At the HSE06 level, tetragonal Ga2 Sb1 Y1 [P4/mmm, #123] (remark: doubtful: it includes the strain energy of another functional's geometry) shows an enthalpy of formation of -0.55 eV atom⁻¹. At the PBEsol level, tetragonal Ag1 Br2 K1 [P4/mmm, #123] (1/1 superlattice) shows an arithmetic mean of the Voigt and Reuss shear moduli of 10.02 GPa, an isotropic Young's modulus in the Voigt–Reuss–Hill (VRH) scheme of 26.86 GPa, a ν_VRH of 0.341, a longitudinal wave speed cL in a polycrystal of 3.017 km/s, a transverse wave speed cT in a polycrystalline solid of 1.483 km/s and a θD^el of 163.3 K. At the rSCAN level, cubic N1 Y3 Zn1 [Pm-3m, #221] shows a near-Fermi-level density of states (DOS, window half-width ≈ 0.4 eV) of 0.729 states/eV per atom. According to HSE06, SrAgIn2Sn [I4mm] has a mean atomic volume of 27.3 Å³ per atom. At the MACE-MPA-0 (machine-learned potential) level, hexagonal Cu1 Ga1 Zr1 [P6_3/mmc, #194] shows an enthalpy of formation of -0.46 eV atom⁻¹. At the PBEsol level, Pb3Se2I2 [C2/m] shows a directional harmonic mean hole mass ⟨1/mh*⟩⁻¹ of 0.374 mₑ. At the PBEsol level, SrPd2Ga [Pmmn] shows a near-Fermi-level density of states (DOS, window half-width ≈ 0.4 eV) of 0.348 states/eV per atom. According to HSE06, orthorhombic Cu4 Gd1 Sc1 [Pmna, #53] (2/2 superlattice) has a magnetization M of 1.25 μ_B/atom. According to r2SCAN, orthorhombic Al2 Pd1 Pt1 Y4 [Pmm2, #25] (2/2 superlattice) has a near-Fermi-level density of states (DOS, window half-width ≈ 0.4 eV) of 0.838 states/eV per atom. At the revTPSS level, YSeS [Pmmm] (1 + 1 superlattice) shows an optical absorption threshold at 10 per micron of 2.794 eV, a reflectance R at λ = 589 nm of 26.87 %, a refractive index n (λ = 589 nm) of 3.127, an Im(ñ) at 589 nm of 0.266, a refractive index n (λ = 193 nm) of 1.996 and an Im(ñ) at 193 nm of 1.973. At the TM level, tetragonal Cd1 Ge1 N2 [I-42d, #122] shows a calculated electronic band gap of 0.88 eV. At the PBEsol level, orthorhombic ordered Ba0.5Sr0.5Mg3Ag2 [Pmma, #51] (2/2 superlattice) shows a near-Fermi-level density of states (DOS, window half-width ≈ 0.4 eV) of 0.536 states/eV per atom. According to HISS, rhombohedral Al3 Co1 Ni2 Pt2 [R3m, #160] has a magnetization M of 0.34 μ_B/atom. According to PBEsol, trigonal Co2 La1 Si2 Zr1 [P-3m1, #164] has an enthalpy of formation of -0.74 eV atom⁻¹. At the LDA level, tetragonal Al1 Cr5 Ga1 Mo1 [P-4m2, #115] (2/2 superlattice) shows a near-Fermi-level density of states (DOS, window half-width ≈ 0.4 eV) of 0.658 states/eV per atom. At the PBEsol+SOC level, rhombohedral In1 Se2 Sm1 [R-3m, #166] shows a near-Fermi-level density of states (DOS, window half-width ≈ 0.4 eV) of 1.984 states/eV per atom, a highest spin moment of any atom of 5.274 μ_B and a magnitude of the largest atomic orbital magnetic moment of 2.004 μ_B. At the SOGGA level, tausonite (SrTiO3) shows a median photon energy hν for optical transitions of 5.524 eV. At the HSE06 level, hexagonal Mg1 Se1 Sn1 Te1 [P6_3mc, #186] shows a mean atomic volume of 31.7 Å³ per atom. According to r2SCAN, Mn2Rh2Co2AlGa [P-4m2] (2 + 2 superlattice) has a mean atomic volume of 12.7 Å³ per atom. At the r2SCAN+D3(BJ) level, a 2D sheet of ordered InSe0.5S0.5 (bilayer, one layer rotated by 180°, S directly above Se) (remark: doubtful) shows an electron affinity χ of 4.27 eV. At the r2SCAN level, orthorhombic Gd1 Pd2 Ru2 Y1 [Imm2, #44] (1/1 superlattice) shows a magnetization M of 1.17 μ_B/atom. At the PET-MAD-S 1.6 (machine-learned potential) level, orthorhombic Ag3 Au3 Sn2 [Pmm2, #25] (1/1 superlattice) shows a mean atomic volume of 19.3 Å³ per atom. At the r2SCAN level, CrB-type VB [Cmcm] shows a mean atomic volume of 9.0 Å³ per atom. As measured, VB (Cmcm) has a volume of 9.16 Å³/atom (295 K, diffraction). At the HSE06 level, Mg4ZnHgAs4 [P3m1] (1 + 1 superlattice) shows a median photon energy hν for optical transitions of 3.993 eV. According to PET-OMat-S (machine-learned potential), trigonal Fe2 In1 [P-3m1, #164] has a mean atomic volume of 14.8 Å³ per atom. According to r2SCAN, orthorhombic ordered ZrIn0.5Al0.25Ga0.25 [Cmmm, #65] (1/1 superlattice) has a mean separation ⟨d⟩ between gallium and its 12 closest neighbors of 3.072 Å. At the PBEsol level, Ag2Sb2TeSe [Pmc21] (1 + 1 superlattice) shows a calculated electronic band gap of 0.00 eV. According to N12-SX, a 2D sheet of B1 Se1 (bilayer, parallel stacking, Se over B) has a VBM depth below vacuum of 5.86 eV. At the PBEsol level, Mg2LaSmCu4 [P-3m1] (2 + 2 superlattice) shows a magnetization M of 0.76 μ_B/atom. At the r2SCAN-L level, Zr3Pb [P63/mmc] shows a calculated electronic band gap of 0.00 eV. When Zr3Pb (A15, Pm-3n) is measured, the band gap is 0 eV (a metal, no gap). According to TM, tetragonal Mo1 Rh1 Ru1 W1 [P4mm, #99] (3/3 superlattice) (remark: doubtful: it includes the strain energy of another functional's geometry) has an enthalpy of formation of -0.05 eV atom⁻¹. According to LDA, monoclinic Li1 P1 S1 Se1 [Pm, #6] has a θD^el of 357.8 K.